First-principles data

Calculations on aluminum on the gallium site in BaMnGa<sub>3</sub> (P4/mmm, no. 123) (1/18 substitution) with PBEsol+DMFT yield a largest lasting magnetic moment of any d shell in the paramagnetic regime of 0.750 Bohr magnetons and a max. instantaneous d moment of 2.221 Bohr magnetons.
Calculations on the (001) surface of Zr2MoSi6 (C222) (20.0 Å film) with r²SCAN yield a calculated band-gap energy of 0.0 eV.
Calculations on bismuth on the sulfur site (5-fold site) in BaLaAgS<sub>3</sub> (Cmcm, no. 63) (1/18 substitution) with optB88-vdW yield a M<sub>tot</sub> per cell of 0.998 Bohr magnetons and a highest spin magnetic moment among all atomic sites of 0.464 Bohr magnetons.
With HISS, we obtain for ordered HfSe<sub>0.5</sub>Te<sub>1.5</sub> (Pm, no. 6) (remark: doubtful) a calculated band-gap energy of 0.4 eV.
Calculations on the (10-11) surface of Mo2O3 (R-3c) (9.7 Å film) with r²SCAN yield a mean density of states in a window of roughly ±0.2 eV centred on E<sub>F</sub> of 0.331 states/eV per atom.
Calculations on Rb2CN2 (C2/m) with HSE06 yield a calculated widest band gap in the vicinity of the Fermi level of 4.144 eV and a calculated energy separation between the highest filled and lowest empty states of 4.144 eV.
With r²SCAN+D3(BJ), we obtain for Hf<sub>2</sub>TaS<sub>3</sub>Te<sub>3</sub> (Cm, no. 8) a mean density of states in a window of roughly ±0.2 eV centred on E<sub>F</sub> of 0.388 states/eV per atom.
Calculations on Pd<sub>7</sub>AlGe<sub>2</sub> (I4/mmm, no. 139) with r²SCAN yield a mean density of states in a window of roughly ±0.4 eV centred on E<sub>F</sub> of 0.289 states/eV per atom.
With HSE06, we obtain for Hf<sub>2</sub>TiNbN<sub>4</sub> (R3m, no. 160) a mean density of states in a window of roughly ±0.2 eV centred on E<sub>F</sub> of 0.304 states/eV per atom.
Calculations on a neutral tantalum vacancy defect in MgTaPd<sub>6</sub> (P4/mmm, no. 123) (32-atom supercell, elemental reference states) with r²SCAN+SOC (remark: doubtful: it includes the strain energy of another functional's geometry) yield a formation energy of 3.8 eV.
Calculations on the Hf<sub>5</sub>Ru<sub>4</sub>Ni(101) surface (P4/mmm, no. 123) (12.5 Å thick film) with HSE06 yield an electron work function of 3.6 eV.
Calculations on the (100) surface of Zr5Ni2 (C2/c) (7.6 Å film) with PBEsol yield a specific surface energy of 2.0 J/m2.
Calculations on Ga7AlP6As2 (Cmm2) with r²SCAN yield a calculated widest band gap in the vicinity of the Fermi level of 1.703 eV and a calculated energy separation between the highest filled and lowest empty states of 1.703 eV.
Calculations on the RbBaHgBi(110) surface (F-43m, no. 216) (5.9 Å thick film) with HSE06 yield a specific surface energy of 0.2 J/m2.
With HSE06, we obtain for phosphorus incorporated on the sulfur sublattice (P(S)) in Cd3SSeTe (P6_3mc) (site fraction 1/6) (remark: doubtful) a calculated widest band gap in the vicinity of the Fermi level of 1.024 eV.
Calculations on nitrogen on the carbon site in CsC<sub>2</sub>O<sub>2</sub> (C2/m, no. 12) (1/16 substitution) with PBEsol yield a M<sub>tot</sub> per cell of 1 Bohr magnetons and a highest spin magnetic moment among all atomic sites of 0.180 Bohr magnetons.
With r²SCAN+rVV10, we obtain for the (110) surface of InSnI3 (C2/m) (17.2 Å film) (remark: doubtful: it includes the strain energy of another functional's geometry) a specific surface energy of 0.2 J/m2.
Calculations on neutral antisite magnesium on the tin sublattice in MgAu<sub>2</sub>Sn (P4/mmm, no. 123) (calculated in a cell of 32 atoms) with r²SCAN yield an average outward movement of the atoms coordinating the defect site of -0.103 Å and a greatest distance moved by any host atom of 0.141 Å.
Calculations on Pb4Cd2Te3Se3 (C2) with r²SCAN+SOC (remark: doubtful: it includes the strain energy of another functional's geometry) yield a formation energy referenced to the Immm phases of Pb<sub>2</sub>CdSe<sub>3</sub> and Pb<sub>2</sub>CdTe<sub>3</sub> of 12.82 meV per atom.
With HSE06, we obtain for Sc<sub>5</sub>Rh<sub>4</sub>Sn (P4/mmm, no. 123) (remark: doubtful: it includes the strain energy of another functional's geometry) a formation energy of -1.1 eV atom⁻¹.
With PBEsol, we obtain for ScZrAl (I4mm, no. 107) a mean density of states in a window of roughly ±0.2 eV centred on E<sub>F</sub> of 0.777 states/eV per atom, an average Fermi velocity of 3.339 10⁵ m/s, a VRH shear modulus G of 46.54 GPa, an E<sub>VRH</sub> of 118.8 GPa, an elastic constant C<sub>11</sub> of 147.8 GPa and an elastic constant C<sub>12</sub> of 35.03 GPa.
With AM05, we obtain for a neutral germanium vacancy defect (site 2 of 7) in Ge<sub>7</sub>Si<sub>4</sub>C<sub>3</sub> (R3m, no. 160) (42-atom supercell, elemental reference states) (remark: doubtful: it includes the strain energy of another functional's geometry) a formation energy of 0.9 eV.
Calculations on MgV<sub>2</sub>O<sub>4</sub> (R3m, no. 160) with PBEsol yield a mean density of states in a window of roughly ±0.4 eV centred on E<sub>F</sub> of 0.541 states/eV per atom, a spin polarization near E<sub>F</sub> of 80.97 % and a highest spin magnetic moment among all atomic sites of 1.577 Bohr magnetons. In the lab, MgV2O4 (tetragonally distorted spinel, I-4m2) shows an ordered moment of 0.47 μB (for V, neutron diffraction).
Calculations on the Ti<sub>2</sub>ZnO(001) surface (Cmcm, no. 63) (8.2 Å thick film) with r²SCAN yield an electron work function of 3.7 eV.
With r²SCAN+SOC, we obtain for Sc4IrAl3 (Pmmm) a mean density of states in a window of roughly ±0.4 eV centred on E<sub>F</sub> of 0.381 states/eV per atom.
Calculations on the Fe<sub>2</sub>Pt<sub>3</sub>Ni(110) surface (P4/mmm, no. 123) (7.6 Å thick film) with SevenNet-l3i5 (machine-learned potential) yield a specific surface energy of 2.0 J/m2.
With LDA, we obtain for the (111) surface of Mg6In2N (Fm-3m) (15.3 Å film) a mean density of states in a window of roughly ±0.2 eV centred on E<sub>F</sub> of 0.405 states/eV per atom.
With PBEsol, we obtain for PtAuAl<sub>2</sub> (P2<sub>1</sub>/c, no. 14) (remark: doubtful: it relaxed to a cell whose proportions differ from the given one's by over 8%) a volume of 16 Å³/atom.
Calculations on the NiAu(001) surface (P4/nmm, no. 129) (20.8 Å thick film) with LDA yield a specific surface energy of 1.3 J/m2.
Calculations on Rh<sub>2</sub>ZnSn<sub>4</sub> (R-3m, no. 166) with PBEsol yield a mean density of states in a window of roughly ±0.2 eV centred on E<sub>F</sub> of 0.412 states/eV per atom.
Calculations on a neutral neptunium vacancy defect in NpAs<sub>2</sub> (P4/nmm, no. 129) (calculated in a cell of 24 atoms) with PBEsol+SOC yield a mean density of states in a window of roughly ±0.4 eV centred on E<sub>F</sub> of 1.464 states/eV per atom, a highest spin magnetic moment among all atomic sites of 2.274 Bohr magnetons and a maximum on-site orbital magnetic moment (absolute value) of 2.911 Bohr magnetons.
Calculations on PdFeOTe (P4/nmm, no. 129) with PBEsol yield a magnetic moment of 0.8 μB per atom.